Calculated properties

formula & symmetry & case & theory & result & measured \\
\hline
Ga3Al3NP5 & Cm & - & DFT-PBE & E_form -0.45 eV/atom & - \\
MgZrBi₂ & R-3m & ε_[0001] = -0.5%, uniaxial & DFT (r2SCAN) & N(E) within ~0.2 eV of EF 0.330 states/eV per atom; mean Fermi speed 5.339 10⁵ m/s & - \\
Sb₂SeTe₂ & - & atomically thin sheet, biaxial in-plane strain ε = +1.5% & hybrid DFT (HSE06) & calculated minimum direct energy gap 1.132 eV & - \\
NaCl-type YbS & - & - & PBE+SOC & calculated band gap 0.00 eV & band gap 1.3 eV \\
NaLiCu₂Te₂ & P-3m1 & - & DFT-PBEsol & calculated minimum direct energy gap 0.915 eV & - \\
Au₃In & Fm-3m & - & DFT-PBEsol & wavenumber of the lowest-lying optical phonon at the Brillouin zone centre (negative if imaginary) 81.19 cm-1 & - \\
TaNbN₂ & I4₁/amd & - & DFT (r2SCAN) & N(E) within ~0.2 eV of EF 0.409 states/eV per atom & - \\
Na₂Li₂SSe & R3m & - & DFT (LDA) & wavenumber of the lowest-lying optical phonon at the Brillouin zone centre (negative if imaginary) 87.15 cm-1 & - \\